Calculated properties

calcium titanium oxide (Ca4Ti4O11) (P1) by DFT (r2SCAN) => volume 11.9 Å³/atom
Mn3Cr(PO4)6 (R3) by DFT (r2SCAN) => volume 11.9 Å³/atom
Ca4Ir0.5Pt0.5O6 (R-3c), random alloy by DFT (r2SCAN) => volume 12.8 Å³/atom
Ca(V0.625Sc0.375)2O4 (P2_1/c), random alloy by r2SCAN+U => volume 11.0 Å³/atom
(Y0.75Lu0.25)2O3 (Ia-3), random alloy by DFT (r2SCAN) => volume 14.7 Å³/atom
Ti5N2 (C2/c) by DFT (r2SCAN) => volume 13.1 Å³/atom
nickel tin bromide (NiSnBr6) (P-31c) by r2SCAN+U+rVV10 => volume 28.4 Å³/atom
Zr5Pt2.25Ir0.75 (P6_3/mcm), random alloy by DFT (r2SCAN) => volume 19.9 Å³/atom
Mg0.244Zn0.756Te (F-43m), random alloy by r2SCAN+rVV10 => volume 29.4 Å³/atom
SrV2O6 (C2/c) by DFT (r2SCAN) => volume 17.7 Å³/atom [measured: SrV2O6 (Pnma): volume = 12.49 Å³/atom (diffraction)]
Cu2CdSiSe2S2 (Pmn2_1), random alloy by DFT (r2SCAN) => volume 20.7 Å³/atom
Ge8Se7S (P-1) by r2SCAN+rVV10 => volume 23.4 Å³/atom